Computed values

hcp Dy by GGA-PBE → unit-cell parameter a 3.619 Å, length of lattice vector c 5.631 Å; vs measured: a = 3.591, c = 5.65 Å (hcp (α), 297 K)
NiSO₄ (space group Cmcm) by optB86b-vdW → spin contribution to the Ni magnetic moment 1.57 Bohr magnetons; vs measured: ordered moment = 2.1 μB (orthorhombic, for Ni, 4.2 K)
MnI₂ (space group P3̄m1), r2SCAN+U+rVV10 relaxed structure by r2SCAN0 → calculated band gap 4.56 eV; vs measured: MnI2 (P-3m1): band gap = 4.4 eV (film, 1 layer, scanning tunnelling microscopy and spectroscopy)
GaCr₂C (space group P6₃/mmc) by r2SCAN+D3 → C33 294 GPa, C44 107 GPa, C66 86.1 GPa
ScSmO₃ (space group Pnma), at the r2SCAN geometry by r2SCAN with independent particles and HSE06's gap → high-frequency dielectric constant 4.08
YAG (Y3Al5O12) (space group Ia-3d) by revPBE+D3 → unit-cell parameter a 12.026 Å; vs measured: a = 12 Å (cubic)
CeNaP₂Se₆ (space group P2₁/c) by GGA-PBE → net spin moment 0.10 μB/atom
Ba₃GeS₅ (space group Pnma) by optB86b-vdW → unit-cell parameter a 11.947 Å, b-axis length 9.558 Å, length of lattice vector c 8.578 Å; vs measured: a = 12.053, b = 9.55, c = 8.598 Å (296 K, diffraction, on the paper's own axes)